* cubic perovskite SnPbO3: GW (G0W0@PBE) calculated VBM–CBM gap 2.2 eV [measured: SnPbO3 (Fd-3m): band gap 2.8 eV (powder, UV-vis diffuse reflectance)]
* AlIn2NSb2 (space group C2/m): PBEsol calculated VBM–CBM gap 0.0 eV
* La3Ag3Si2Ge (space group P-6), +1% biaxial strain in the (0001) plane: PBEsol calculated VBM–CBM gap 0.0 eV
* Al3Ga5Se8 (space group P3m1): HSE06@PBE calculated VBM–CBM gap 1.6 eV
* hexagonal diamond (C): HSE06@PBE calculated VBM–CBM gap 4.3 eV [measured: C (phase not stated): band gap 5.5 eV (293 K, insulating carbon)]
* GeSi13 (space group R3m): PBEsol calculated VBM–CBM gap 0.4 eV
* W2InCuO8 (space group C2/c), (001) plane strained biaxially by -0.5%: AM05 calculated VBM–CBM gap 0.7 eV
* InGa2AlO6 (space group R3), +1% uniaxial strain along [1-100]: HSE06@PBE calculated VBM–CBM gap 4.3 eV
* AuAlO2 (space group R-3m), started as C2/m: PBEsol calculated VBM–CBM gap 0.7 eV
* Ge2HfTiO6 (space group Pmm2): HSE06 calculated VBM–CBM gap 2.6 eV
* HfSi2C3 (space group P63mc): GLLB-SC calculated VBM–CBM gap 2.0 eV
* SnVSe4, ultrathin sheet, uniaxial ε = +1% along the shortest lattice translation: PBEsol calculated VBM–CBM gap 0.0 eV